{"formula": "InS", "sg": "P63/mmc", "xc": "HSE06", "calculated band gap [eV]": 1.59, "measured": "InS (Pnnm): band gap 1.9 eV (single crystal, 300 K, optical measurements)"}
{"formula": "AgInTeSe", "sg": "Cc", "xc": "HSE06", "calculated band gap [eV]": 0.92}
{"formula": "InSbS3", "sg": "Pnma, #62", "xc": "G0W0 with spin-orbit coupling", "calculated band gap [eV]": 2.15}
{"formula": "post-perovskite CaPtO3", "xc": "PBE0", "calculated band gap [eV]": 3.94}